Calculated properties

Calculations on eitelite Na2Mg(CO3)2 with MS2 yield a volume of 10.3 Å3/atom. Experiment gives it a volume of 10.54 Å³/atom (diffraction).
With HSEsol, we obtain for cubic elpasolite Cs2KMnF6 a volume of 18.0 Å3/atom.
With r2SCANh, we obtain for orthorhombic NdFeO3 (remark: 4f levels left out) a theoretical bandgap energy of 3.08 eV. Measurements on it find an optical gap of 2.06 eV (orthorhombic).
Calculations on Bi2Ga4O9 (space group Pbam) with HSEsol yield a theoretical smallest direct band-gap energy E_g,dir of 4.25 eV. In the lab, it shows a band gap of 2.75 eV (powder).
With HISS, we obtain for claudetite (As2O3) (space group P21/c) (lattice parameters and atomic positions from r2SCAN+rVV10) a theoretical smallest direct band-gap energy E_g,dir of 5.82 eV. Measurements on As2O3 (P21/c) find a band gap of 4.0 eV (monoclinic).
Calculations on Fe2Mo3O8 (space group P63mc) with rVV10 yield a Fe spin magnetic moment m_s of 3.28 μ_B and a Mo spin magnetic moment m_s of 0.06 μ_B. As measured, it has an ordered moment of 4.61 μB (hexagonal polar, for Fe, 1.7 K, neutron powder diffraction).
Calculations on PrScO3 (space group Pnma) with optB86b-vdW yield a volume of 13.1 Å3/atom. When it is measured, the volume is 13.01 Å³/atom (298 K, diffraction).
With HSE06, we obtain for pyrite-type MnS2 a theoretical smallest direct band-gap energy E_g,dir of 2.52 eV.
Calculations on CaF2 (space group Fm-3m) with revPBE yield a bulk modulus B of 68 GPa. In experiments on CaF2 (Fm-3m), the bulk modulus is 82.71 GPa (single crystal).
With rev-vdW-DF2, we obtain for bcc Fe (space group Im-3m) a volume of 11.1 Å3/atom. Measurements on it find a volume of 11.76 Å³/atom (298 K, diffraction).
With vdW-DF-cx, we obtain for GdPd3 (space group Pm-3m) a Gd spin magnetic moment m_s of 6.93 μ_B.
Calculations on CsBa2SnS4Cl (space group P21/c) with SCAN yield a volume of 31.3 Å3/atom. When it is measured, the volume is 30.44 Å³/atom (153 K, diffraction).
Calculations on Tl2Cu2SnS4 (space group Ibam) with SCAN yield a theoretical smallest direct band-gap energy E_g,dir of 0.71 eV.
With r2SCAN with independent particles and HSE06's gap, where absorption reaches 1 per μm, we obtain for triclinic CuWO4 (space group P-1) (on the r2SCAN structure) (remark: by direct transitions alone, 0.07 eV above the indirect gap) a theoretical optical gap of 3.59 eV. Measurements on it find a band gap of 2.25 eV.
With CAM-B3LYP, we obtain for Nd3Ga3Ge2O10S3 (space group P-62c) (geometry optimized with r2SCAN) (remark: 4f levels left out) a theoretical bandgap energy of 7.58 eV.
Calculations on B1 AgBr with revPBE+D3 yield a high-frequency dielectric constant ε_∞ of 6.02. As measured, it has an electronic permittivity of 4.62 (298 K).
With rVV10, we obtain for Mg3Al2Si3O12 (space group Ia-3d) (remark: without LO-TO splitting) a maximum zone-center phonon frequency (no LO-TO splitting) of 1009 1/cm.
With vdW-DF2, we obtain for Cr2N (space group P-31m) a volume of 10.6 Å3/atom. Measurements on it find a volume of 9.97 Å³/atom (diffraction).
With G0W0@HSE06, we obtain for rock-salt BaO (space group Fm-3m) (geometry optimized with r2SCAN) a theoretical smallest direct band-gap energy E_g,dir of 4.30 eV. Experiment gives it a smallest direct gap of 3.98 eV (NaCl type, single crystal, 2 K, direct gap at X point).
Calculations on Ag2In2GeSe6 (space group Cc) with optB88-vdW yield a volume of 26.9 Å3/atom. Experiment gives it a volume of 25.76 Å³/atom (diffraction).
With LAK, we obtain for alpha-Bi2O3 (space group P21/c) an a of 5.956 Å, a unit-cell edge length b of 8.463 Å, a unit-cell parameter c of 7.665 Å and an interaxial angle β of 113.33 degrees. Experimentally, it has a = 5.849, b = 8.164, c = 7.504 Å (alpha, monoclinic, 300 K, synchrotron powder XRD, on the paper's own axes).
With PBEsol, we obtain for spinel CoCr2O4 (space group Fd-3m) a volume of 9.9 Å3/atom. Experimentally, CoCr2O4 (Fd-3m) has a volume of 10.34 Å³/atom (diffraction).
Calculations on C15 TaCo2 (space group Fd-3m) with AM05 yield a formation energy per atom of -0.27 eV per atom.
Calculations on Ba4Au3Ge20 (space group Pm-3n) with PBEsol yield a v_L of 3.82 km/s, a speed of sound (shear) of 1.94 km/s and a characteristic Debye temperature Θ of 227 K. In the lab, it shows a Debye temperature of 251 K (type-I clathrate, diffraction, powder XRD ADPs).
With HSE06+D3, we obtain for Pr2Te4O11 (space group C2/c) a formation energy per atom of -1.87 eV per atom.
Calculations on Zn3P2S8 (space group P-4n2) with revPBE+D3 yield a formation energy per atom of -0.47 eV per atom.
With BLYP, we obtain for antifluorite Mg2Ge (space group Fm-3m) an isotropic shear modulus of 40.6 GPa, a Young's modulus (isotropic average) of 93.8 GPa, an effective isotropic Poisson ratio of 0.156, an elastic stiffness coefficient c11 of 102 GPa, an elastic stiffness coefficient c12 of 17.0 GPa and an elastic stiffness coefficient c13 of 17.0 GPa. When it is measured, the shear modulus is 46.8 GPa (Voigt average from measured stiffnesses), the C11 is 117.9 GPa (sound velocities) and the C12 is 23 GPa (sound velocities).
With BLYP, we obtain for α-B6O an a of 5.415 Å and a unit-cell parameter c of 12.386 Å. As measured, it has a = 5.386, c = 12.319 Å (diffraction).
With rev-vdW-DF2, we obtain for Mn3Al2Si3O12 (space group Ia-3d) a theoretical smallest direct band-gap energy E_g,dir of 2.41 eV.
With HSE06 with spin-orbit coupling, we obtain for cubic CsPbCl3 (space group Pm-3m) (on the r2SCAN+rVV10 structure) a theoretical bandgap energy of 1.36 eV.
Calculations on PbO (space group P4/nmm) with HSEsol yield a theoretical bandgap energy of 2.02 eV. As measured, it has a band gap of 1.94 eV (300 K, optical absorption).
With rev-vdW-DF2, Reuss's bound, as under hydrostatic pressure, we obtain for dolomite CaMg(CO3)2 (space group R-3) a bulk modulus B of 90 GPa. As measured, it has a bulk modulus of 94.9 GPa (dolomite).